La2AsO2 in I4/mmm by r²SCAN -> quadrupole coupling size (As) 199 MHz, highest NQR line (As) 99.6 MHz, field gradient Vzz (O) 0.78 ×10²¹ V/m², field gradient's asymmetry (O) 0.00, quadrupole coupling size (O) 0.482 MHz, highest NQR line (O) 0.145 MHz
La2Pd6Au in P-3m1 by r²SCAN -> colour CIELAB (L*) 77, colour CIELAB (a*) 1, colour CIELAB (b*) 3, colour CIELAB (C*) 3
YZrGa in P4/nmm by r²SCAN -> resistivity times mean free path along worst axis 29.5 ×10⁻¹⁶ Ω m², spin polarisation of current 26 %
C26H24N2O10S2Zn in P-1 by r2SCAN+rVV10 -> mean Bader charge (N) -1.32 e, mean Bader charge (H) 0.15 e, mean Bader charge (Zn) 1.39 e, mean Bader charge (C) 0.31 e, mean Bader charge (O) -1.27 e, mean Bader charge (S) 1.24 e
Ca3PdSi3 in Cmcm by r²SCAN -> mean Bader basin volume (Ca) 14.4 Å³, mean Bader basin volume (Pd) 26.0 Å³, mean Bader basin volume (Si) 26.9 Å³
PtAuZn in P2/m by r²SCAN -> calculated band gap with spin-orbit coupling 0.00 eV
Eu2ClF3 in P-4m2 by r²SCAN -> calculated band gap 0.61 eV
rhombohedral Bi2Te3 in R-3m by r2SCAN+rVV10 -> hole mass (in the ab plane) 0.20 m_e, hole mass (along c) 0.69 m_e [lab value: hole mass 0.08 m_e (rhombohedral, quintuple-layer structure, in the basal plane, cyclotron resonance), hole mass 0.21 m_e (300 K)]
Ru2PdPt8 in C2/m by r²SCAN -> states at the Fermi level per eV per atom of its element (Ru 4d) 1.67, states at the Fermi level per eV per atom of its element (Pd 4d) 1.03, states at the Fermi level per eV per atom of its element (Pt 5d) 1.07
Nb2Co3Ni3 in Pmmm by r²SCAN -> mean Bader basin volume (Nb) 12.1 Å³, mean Bader basin volume (Co) 11.8 Å³, mean Bader basin volume (Ni) 11.8 Å³
AsN2Se2 in C2/m by r2SCAN+rVV10 -> field gradient Vzz (As) 2.25 ×10²¹ V/m², field gradient's asymmetry (As) 0.26, quadrupole coupling size (As) 16.9 MHz, highest NQR line (As) 8.55 MHz, field gradient Vzz (N) -11.4 ×10²¹ V/m², field gradient's asymmetry (N) 0.01
Li3Pa3USe8 in R-3m by r²SCAN -> nearest neighbours (Li–Se) 2.85 Å, nearest neighbours (Pa–Se) 2.90 Å, nearest neighbours (U–Se) 2.91 Å
LaGdO2 in R-3m by r²SCAN -> mean Bader basin volume (La) 23.1 Å³, mean Bader basin volume (Gd) 15.0 Å³, mean Bader basin volume (O) 12.8 Å³
NaNpP2O7 in C2 by r2SCAN+U -> volume 14.1 Å³/atom
Na5TeO6 in C2/m by r²SCAN -> states at the Fermi level 0.55 per eV per atom
C4H7NO2S in P212121 by r2SCAN+rVV10 -> electron density of states mass 5.3 m_e, effective density of conduction states at 300 K 3.1e+20 per cm³, distance to the next conduction band 0.00 eV, hole mass 5.7 m_e, hole density of states mass 9.5 m_e, effective density of valence states at 300 K 7.3e+20 per cm³
C12H16CoN6O2S2 in P-1 by r2SCAN+rVV10 -> mean Bader charge (Co) 1.46 e, mean Bader charge (C) 0.45 e, mean Bader charge (O) -1.25 e, mean Bader charge (N) -1.35 e, mean Bader charge (H) 0.21 e, mean Bader charge (S) 0.14 e
Ni9Pd2Pt in P4/mmm by r²SCAN -> log moment slope with log volume 0.61, hydrostatic bulk modulus 211 GPa
CaPdSi in Pnma by r²SCAN -> daylight through a 10 nm film 49 %, width of hyperbolic range 0.00 eV, mean interband ε2 from 800 to 2500 nm 33
Ba2CdTe2F2 in P-4m2 by r2SCAN+rVV10 -> electron effective mass 0.32 m_e
IrBr3 in P-31m by HSE06 -> calculated band gap 2.76 eV
Sc4GaN2S in P-6m2 by r²SCAN -> bulk modulus 130 GPa
Hf3Pt12In in P4/mmm by r²SCAN -> colour CIELAB (L*) 81, colour CIELAB (a*) 5, colour CIELAB (b*) -1, colour CIELAB (C*) 5
Y3RhPd2 in Cmmm by r²SCAN -> elastic constant (C44) 32.5 GPa, elastic constant (C55) 32.0 GPa, elastic constant (C66) 39.4 GPa
K3Li2RuF9 in P-3m1 by r²SCAN -> electrons per atom (filled shells, K 3p) 6.0, band centre from the valence band top (filled shells, K 3p) -11.81 eV, electrons per atom (filled shells, Ru 4d) 5.6, band centre from the valence band top (filled shells, Ru 4d) -4.20 eV, electrons per atom (filled shells, F 2p) 5.7, band centre from the valence band top (filled shells, F 2p) -3.91 eV
IrSbP in P21/c by r²SCAN -> bulk modulus 165 GPa
HfPt2Zn2 in Fddd by r²SCAN -> formation energy -0.77 eV/atom
Sr2ScTaO6 in C2/m by GW (G₀W₀@r2SCAN) -> calculated band gap 5.69 eV
Y2RhSi2 in C2/m by r²SCAN -> resistivity times mean free path along worst axis 43.9 ×10⁻¹⁶ Ω m², spin polarisation of current 38 %
AuZn2Ga8 in C2/m by r²SCAN -> interband ε2 (3 eV) 16, interband ε2 (5 eV) 3.4
KAg4Hg3F12 in Im-3 by r²SCAN -> site moments (Ag) 0.17 μB
Ti3VO8 in C222 by r2SCAN+U -> electrons per atom (filled shells, Ti 3d) 1.9, band centre from the valence band top (filled shells, Ti 3d) -4.60 eV, electrons per atom (filled shells, V 3d) 2.9, band centre from the valence band top (filled shells, V 3d) -3.71 eV, electrons per atom (filled shells, O 2p) 4.9, band centre from the valence band top (filled shells, O 2p) -3.79 eV